{"compound": "LiYS2", "space_group": "I4_1/amd, No. 141", "method": "DFT-PBEsol", "remark": "without LO-TO splitting", "maximum zone-center phonon frequency (no LO-TO splitting) [cm⁻¹]": 293}
{"compound": "TaS2", "space_group": "R-3m, No. 166", "measured": "TaS2 (2H, P63/mmc): highest zone-centre phonon = 404 cm⁻¹ (single crystal, 300 K, Raman spectroscopy)", "method": "r2SCAN+D3(BJ)", "remark": "without LO-TO splitting", "maximum zone-center phonon frequency (no LO-TO splitting) [cm⁻¹]": 383}
{"compound": "Ga6Se5S", "space_group": "P3m1, No. 156", "system": "pressure: 3 GPa", "method": "HSE06+D3(BJ)", "remark": "without LO-TO splitting", "maximum zone-center phonon frequency (no LO-TO splitting) [cm⁻¹]": 353}
{"compound": "Hf5BN4", "space_group": "I4/m, No. 87", "system": "pressure: 1.5 GPa", "method": "DFT-r2SCAN", "remark": "without LO-TO splitting", "maximum zone-center phonon frequency (no LO-TO splitting) [cm⁻¹]": 686}
{"compound": "CaS3", "space_group": "Aea2, No. 41", "method": "vdW-DF3-opt2", "remark": "without LO-TO splitting", "maximum zone-center phonon frequency (no LO-TO splitting) [cm⁻¹]": 462}
{"compound": "CaZrP2", "space_group": "R-3m, No. 166", "method": "DFT (LDA)", "remark": "without LO-TO splitting", "maximum zone-center phonon frequency (no LO-TO splitting) [cm⁻¹]": 333}
{"compound": "PbSi3CGe3", "space_group": "Pmm2, No. 25", "method": "DFT-r2SCAN", "remark": "without LO-TO splitting", "maximum zone-center phonon frequency (no LO-TO splitting) [cm⁻¹]": 749}
{"compound": "Al2BP2As", "space_group": "I-4m2", "system": "+1% uniaxial strain along [100]", "method": "DFT-r2SCAN", "remark": "without LO-TO splitting", "maximum zone-center phonon frequency (no LO-TO splitting) [cm⁻¹]": 635}
{"compound": "B2Cl3I3", "space_group": "P-6", "system": "at 0.5 GPa", "method": "rVV10", "remark": "without LO-TO splitting", "maximum zone-center phonon frequency (no LO-TO splitting) [cm⁻¹]": 881}
{"compound": "ordered In0.5Ga0.5S", "space_group": "R3m, No. 160", "system": "uniaxial [0001] strain of +0.5%", "method": "HSE06+D3(BJ)", "remark": "without LO-TO splitting", "maximum zone-center phonon frequency (no LO-TO splitting) [cm⁻¹]": 350}
{"compound": "TiIr", "space_group": "Cmmm", "system": "+1.5% biaxial strain in the (001) plane, other dimensions held", "method": "DFT-PBEsol", "remark": "without LO-TO splitting", "maximum zone-center phonon frequency (no LO-TO splitting) [cm⁻¹]": 286}
{"compound": "NbS2F2", "space_group": "P-1, No. 2", "system": "pressure: 2 GPa", "method": "r2SCAN+D3(BJ)", "remark": "without LO-TO splitting", "maximum zone-center phonon frequency (no LO-TO splitting) [cm⁻¹]": 599}
{"compound": "La10MgCd", "space_group": "I4/mmm", "method": "DFT-PBEsol", "remark": "without LO-TO splitting", "maximum zone-center phonon frequency (no LO-TO splitting) [cm⁻¹]": 204}
{"compound": "In4GaBSb6", "space_group": "C222, No. 21", "method": "PET-OMat-S (machine-learned potential)", "remark": "without LO-TO splitting", "maximum zone-center phonon frequency (no LO-TO splitting) [cm⁻¹]": 426}
{"compound": "Ca2CoO3", "space_group": "Immm, No. 71", "method": "DFT-PBEsol", "remark": "without LO-TO splitting", "maximum zone-center phonon frequency (no LO-TO splitting) [cm⁻¹]": 767}
{"compound": "Ti2Al", "space_group": "P63/mmc", "method": "DFT-PBEsol", "remark": "without LO-TO splitting", "maximum zone-center phonon frequency (no LO-TO splitting) [cm⁻¹]": 359}
{"compound": "InVO2", "space_group": "R-3m, No. 166", "system": "shear strain of +3% between the [0001] and [1-100] directions", "method": "PET-OMat-S (machine-learned potential)", "remark": "without LO-TO splitting", "maximum zone-center phonon frequency (no LO-TO splitting) [cm⁻¹]": 523}
{"compound": "BaSrPt2Ge6", "space_group": "Amm2, No. 38", "system": "[001] axis strained by -1.5%, remaining dimensions unchanged", "method": "DFT-r2SCAN", "remark": "without LO-TO splitting", "maximum zone-center phonon frequency (no LO-TO splitting) [cm⁻¹]": 236}
{"compound": "CsCl-type CoSi", "space_group": "Pm-3m, No. 221", "system": "(001) plane strained biaxially by -0.75%", "measured": "unstrained CoSi (P213): highest zone-centre phonon = 420 cm⁻¹ (single crystal, infrared reflectivity)", "method": "DFT-PBEsol", "remark": "without LO-TO splitting", "maximum zone-center phonon frequency (no LO-TO splitting) [cm⁻¹]": 282}
{"compound": "KRb3Pd2H4", "space_group": "Amm2, No. 38", "system": "uniaxial [010] strain of -0.8%", "method": "MACE-MPA-0 (machine-learned potential)", "remark": "without LO-TO splitting", "maximum zone-center phonon frequency (no LO-TO splitting) [cm⁻¹]": 1687}
{"compound": "LaInAl3", "space_group": "I4mm, No. 107", "method": "PET-MAD-S 1.6 (machine-learned potential)", "remark": "without LO-TO splitting", "maximum zone-center phonon frequency (no LO-TO splitting) [cm⁻¹]": 348}
{"compound": "alpha-CaH2", "method": "DFT-r2SCAN", "remark": "without LO-TO splitting", "maximum zone-center phonon frequency (no LO-TO splitting) [cm⁻¹]": 1170}
{"compound": "ZnBiBr", "space_group": "Cmcm, No. 63", "method": "SevenNet-l3i5+D3(BJ) (machine-learned potential)", "remark": "doubtful: it relaxed to a cell whose proportions differ from the given one's by over 8%; without LO-TO splitting", "maximum zone-center phonon frequency (no LO-TO splitting) [cm⁻¹]": 201}
{"compound": "Cs4ZnSb2", "space_group": "R-3m", "system": "on the lattice of Fr4ZnSb2", "method": "DFT-r2SCAN", "remark": "without LO-TO splitting", "maximum zone-center phonon frequency (no LO-TO splitting) [cm⁻¹]": 274}